crystal, symmetry, system, theory, remark, result, measured
rhombohedral CsYS2, R-3m, -, MACE-MPA-0 (machine-learned potential), -, cell volume per atom 30 Å³ per atom, -
tetragonal ordered Cd0.5Hg0.5Se, P-4m2, -, PBEsol+D3(BJ), -, cell volume per atom 27 Å³ per atom, -
Nb2MnSe4, C2/m, spins alternating (110) planes, r²SCAN, doubtful: it includes the strain energy of another functional's geometry, ΔE vs. FM start 18.65 meV per Mn atom, -
LiYbAg2Sb2, P-3m1, -1.5% biaxial strain in the (0001) plane, PBEsol, "doubtful: the average over energy may be far from the value at the Fermi level itself, and can even change the other way", DOS within ~0.2 eV of EF 1.064 states/eV per atom, -
orthorhombic CaEuFe4Si4, Cmmm, -1% biaxial strain in the (010) plane, HSE06, doubtful, cell volume per atom 17 Å³ per atom, -
tetragonal Ba2AgTl4Al3, P-4m2, -, LDA, -, theoretical band gap 0.0 eV, -
trigonal Hf2TeSe6, P-31m, -, LAK, -, electron effective mass 0.78 mₑ, -
cubic CsSnCl3, Pm-3m, -, MACE-MPA-0 (machine-learned potential), -, polycrystalline shear modulus in the Voigt-Reuss-Hill approximation 11.16 GPa; E_Hill 28.65 GPa; elastic stiffness coefficient c11 48.30 GPa; elastic stiffness coefficient c12 8.89 GPa; elastic stiffness coefficient c44 7.48 GPa; ν_VRH 0.283, -
tetragonal Pd5CuSn4, P4/mmm, -, SG4, -, DOS within ~0.2 eV of EF 0.434 states/eV per atom, -
CuInTe2, I-42d, +2% biaxial strain in the (001) plane, r²SCAN0, -, theoretical band gap 1.7 eV, "unstrained CuInTe2 (chalcopyrite, I-42d): band gap = 0.95 eV (298 K)"
orthorhombic Cu5AuAg2In6Sn2, Fmm2, -1.2% biaxial strain in the (010) plane, PBEsol, -, cell volume per atom 18 Å³ per atom, -
orthorhombic LuZn2Ga, Cmcm, -, WC, -, DOS within ~0.2 eV of EF 0.279 states/eV per atom, -
orthorhombic TiTa, Pmmn, -, MS1, -, DOS within ~0.2 eV of EF 1.351 states/eV per atom, -
NbSiSe, P4/nmm, -, mBEEF, -, theoretical band gap 0.0 eV, -
tetragonal Sc2Ti2Ni7Pd5, I-42m, +1.5% biaxial strain in the (001) plane, r²SCAN, -, strain perpendicular to the (001) plane -1.687 %, -
tetragonal Al2SbBi, P-4m2, on the lattice of Ga2SbBi, PBEsol, -, polycrystalline shear modulus in the Voigt-Reuss-Hill approximation 25.92 GPa; E_Hill 66.71 GPa; elastic stiffness coefficient c11 91.96 GPa; elastic stiffness coefficient c12 24.09 GPa; elastic stiffness coefficient c13 40.47 GPa, -
FePd5Sb, P4/mmm, -0.75% uniaxial strain along [110], PBEsol, -, cell volume per atom 16 Å³ per atom, -
tetragonal Ti2FePdSb2, I-42d, at 2.5 GPa, DD-r²SCANH, -, theoretical Eg^dir 1.261 eV, -
Mn6CN2, P-31m, -, LDA, doubtful: it relaxed to a cell whose proportions differ from the given one's by over 8%, formation energy per atom -0.4 eV/atom, -
tetragonal AuCu2Ag, I-4m2, -, PBEsol, without LO-TO splitting, highest optical phonon frequency at Γ 198 cm-1, -
PbSb2O6-type NiSb2O6, -, at 6 GPa, LDA, -, highest spin magnetic moment among all atomic sites 1.591 μ_B, "NiSb2O6 (P42/mnm) at ambient pressure: ordered moment = 1.6 μB (for Ni, 1.5 K, neutron powder diffraction)"
Ta3W2Mo3, Immm, +0.8% uniaxial strain along [010], r²SCAN, -, cell volume per atom 17 Å³ per atom, -
tetragonal Y3O4At, P4/mmm, -, PET-MAD-S 1.6 (machine-learned potential), -, polycrystalline shear modulus in the Voigt-Reuss-Hill approximation 41.85 GPa; E_Hill 104.6 GPa; elastic stiffness coefficient c11 200.1 GPa; elastic stiffness coefficient c12 63.90 GPa; elastic stiffness coefficient c13 17.15 GPa; elastic stiffness coefficient c33 93.20 GPa, -
cubic Rb2SeCl6, Fm-3m, -, vdW-DF-C09, -, cell volume per atom 27 Å³ per atom, volume = 27.59 Å³/atom (diffraction)
hexagonal InTa3Bi5, P6/mmm, -, HSE06, "doubtful: the k-mesh, or the interpolation on it, may be too coarse", DOS within ~0.2 eV of EF 0.421 states/eV per atom, -
Sr4TiCoO8, Cmmm, at 8 GPa, HSE06, -, highest spin magnetic moment among all atomic sites 0.991 μ_B, -
trigonal TaNbSi3C5, P3m1, -2% uniaxial strain along [1-100], SevenNet-0 (machine-learned potential), -, cell volume per atom 12 Å³ per atom, -
orthorhombic Ge2H6O2Se, Cmcm, -, PBEsol+D3(BJ), -, theoretical band gap 2.5 eV, -
trigonal Cr4HfSe8, P-3m1, -, mBEEF, -, theoretical band gap 0.0 eV, -
orthorhombic FeCo4Ni3, Pmm2, -, PBEsol, without LO-TO splitting, highest optical phonon frequency at Γ 280 cm-1, -
triclinic C17H10FN3O2, P-1, -, GW (G0W0 from r²SCAN), -, theoretical Eg^dir 4.139 eV, -
triclinic Cu4P3Se4, P-1, -, PBEsol, -, cell volume per atom 19 Å³ per atom, -